Calculated properties

At the DFT (LDA) level, hexagonal FeS (ferrous sulfide) (P-6m2, #187) (remark: not the ground state) shows an atomic volume of 12 Å3/atom. When FeS (P-62c) is measured, the volume is 15.09 Å³/atom (diffraction).